DFT results

crystal & symmetry & case & expt. & theory & remark & result \\
\hline
ZrSn₃S₈ & R3̄m & uniaxial [0001] strain of -2% & - & PBE & doubtful & directionally averaged hole effective mass (harmonic mean) 0.494 mₑ \\
KMgH₃ (potassium magnesium hydride) & Pm3̄m & biaxial ε∥ = +1.5%, (001) plane & unstrained KMgH3 (Pm-3m): volume = 13.04 Å³/atom (diffraction) & PBE & - & mean atomic volume 13.3 A^3/atom \\